Simulation summary

Ru$_{11}$Mo in R32 / DFT (PBE) / cell parameter a 4.725 Å / cell length c 25.85 Å / crystal density 12.04 g/cm^3 / nearest-neighbor distance averaged over all atoms 2.652 Å
VNbTi$_{2}$O$_{8}$ in Pmmm, (001) biaxial strain, ε = -1% / DFT (PBE) / net spin moment 0.14 μ_B/atom
Al3PAs2 in P3m1 / r2SCAN meta-GGA / average volume per atom 22.1 Å³ per atom
ordered Sn$_{0.5}$Ge$_{0.5}$C$_{7}$ in P$\bar{4}$m2 / DFT-LDA / average volume per atom 7.3 Å³ per atom
TaPb$_{2}$LaO$_{6}$ in R$\bar{3}$, R$\bar{3}$-ordered, unlike-pair fraction 64% / HSE06@PBE / computed energy gap 3.28 eV
Ga$_{3}$PSb$_{2}$ in Imm2 / DFT (PBE) / crystal density 5.028 g/cm^3 / nearest-neighbor distance averaged over all atoms 2.493 Å / cell parameter a 4.225 Å / lattice constant b 12.67 Å / cell length c 5.968 Å / average distance from the P site to its 4 nearest neighbors 2.434 Å
BiPtRhLi in F$\bar{4}$3m, P = 9 GPa / DFT (PBEsol) / cell parameter a 6.262 Å / crystal density 13.90 g/cm^3 / nearest-neighbor distance averaged over all atoms 2.712 Å / distance from lithium to the closest atom in its first coordination shell 2.712 Å / longest Li–X distance (X = first-shell neighbor) 2.712 Å / ΔV/V -5.922 %
AlGaInP$_{3}$ in P3m1, (0001) biaxial strain, ε = +3% / r2SCAN meta-GGA / E$_{strained}$ − E$_{unstrained}$ 20.70 meV per atom / mean in-plane normal stress in the tension-positive convention 4.768 GPa
Nb$_{5}$HfN$_{6}$ in P$\bar{6}$m2, uniaxial strain ∥ [11$\bar{2}$0]: +1.2% / DFT (PBEsol) / mean transverse normal strain -0.280 %
zinc silicofluoride in P4/mmm / rev-vdW-DF2 / crystal density 2.942 g/cm^3 / nearest-neighbor distance averaged over all atoms 1.766 Å / cell parameter a 3.741 Å / cell length c 8.367 Å / average distance from the Zn site to its 4 nearest neighbors 1.871 Å
TiSi$_{3}$O$_{8}$ in P$\bar{4}$m2, uniaxial strain ∥ [001]: +1% / r2SCAN meta-GGA / cell parameter a 5.354 Å / cell length c 7.791 Å / crystal density 1.934 g/cm^3 / nearest-neighbor distance averaged over all atoms 1.626 Å / distance from titanium to the closest atom in its first coordination shell 1.789 Å / longest Ti–X distance (X = first-shell neighbor) 1.789 Å
Ni$_{5}$Pt in Cmmm, ferromagnetically ordered / DFT (PBEsol) / average volume per atom 11.4 Å³ per atom
AuBS$_{2}$ in Pmc2$_{1}$ / rev-vdW-DF2 / ΔE$_{f}$ -0.08 eV per atom
Pb$_{7}$Sn in Pmm2 / DFT (PBE) / average volume per atom 43.1 Å³ per atom
Ga2AlP3 in P3m1, +1% uniaxial strain along [0001] / PET-OMAD-S (machine-learned potential) / E$_{strained}$ − E$_{unstrained}$ 0.840 meV per atom / σ$_{uniaxial}$ (tensile > 0) 1.360 GPa
ordered AuGa$_{0.5}$Al$_{1.5}$ in Pmmm / DFT (PBE) / ΔE$_{f}$ -0.12 eV per atom
aluminum in Fm$\bar{3}$m / PW91+SOC / near-Fermi-level density of states (DOS, window half-width ≈ 0.2 eV) 0.392 states/eV per atom / mean carrier speed at the Fermi energy 14.96 10⁵ m/s / Drude ħω_p (rms average over x, y and z) 12.45 eV / direction-averaged ρλ 5.046 10⁻¹⁶ Ω m² [experiment: plasma energy 14.75 eV (fcc, optical), product of resistivity and mean free path 7.6 10⁻¹⁶ Ω m² (single crystal, by Fuchs' model, residual resistivity against thickness)]
SbVSe$_{4}$ in P$\bar{6}$m2, +3% (11$\bar{2}$0) biaxial strain, out-of-plane dimension fixed / PBE+D3(BJ) / nearest-neighbor distance averaged over all atoms 2.664 Å / distance from vanadium to the closest atom in its first coordination shell 2.547 Å / longest V–X distance (X = first-shell neighbor) 2.572 Å
In$_{2}$B$_{4}$N$_{3}$Sb$_{3}$ in P3m1 / r2SCAN+rVV10 / crystal density 5.975 g/cm^3 / nearest-neighbor distance averaged over all atoms 1.982 Å / cell parameter a 3.199 Å / cell length c 21.33 Å / average B-site bond length (first coordination sphere) 2.318 Å
ordered In$_{0.2}$Ga$_{0.8}$N in R3m, (0001) biaxial strain, ε = -1.5% / PET-OMat-S (machine-learned potential) / average volume per atom 12.3 Å³ per atom
TiZr$_{2}$Mo$_{2}$N$_{5}$ in R$\bar{3}$m / MACE-MPA-0 (machine-learned potential) / incompressibility 245 GPa
ordered Ge$_{0.5}$SiSn$_{0.5}$C in P3m1 / SevenNet-0 (machine-learned potential) / average volume per atom 15.6 Å³ per atom
ordered ScSe$_{0.75}$S$_{0.25}$ in Pm$\bar{3}$m / PET-OMat-S (machine-learned potential) / ΔE$_{f}$ -1.64 eV per atom
ordered Ni$_{2}$Si$_{0.25}$Ge$_{0.75}$ in P$\bar{6}$m2 / r2SCAN meta-GGA / average volume per atom 11.3 Å³ per atom